How well do first-principles methods describe Chevrel-phase Mo6AgS8?

Lattice constant c: calculated: DFT (PBE) 10.83 Å | expt.: 10.832 Å (rhombohedral Chevrel phase); 10.83 Å (rhombohedral, hexagonal axes); 10.82 Å (powder, diffraction)
Lattice constant a: calculated: DFT (PBE) 9.416 Å | expt.: 9.31 Å (powder, diffraction)
Superconducting temperature: calculated: isotropic Eliashberg theory in PBEsol 6.6 K; anisotropic Eliashberg theory in PBEsol 6.5 K | expt.: 9 K (Chevrel phase); 8.5 K (Chevrel)
Band gap: calculated: AM05 0.00 eV; r2SCAN meta-GGA 0.00 eV; GFN1-xTB (tight binding) 0.00 eV; LDA (VWN) 0.00 eV; MS2 0.00 eV; DFT (PBE) 0.00 eV; r²SCAN+rVV10 0.00 eV; DFT-LDA 0.00 eV | expt.: 0 eV (Chevrel, a metal, no gap)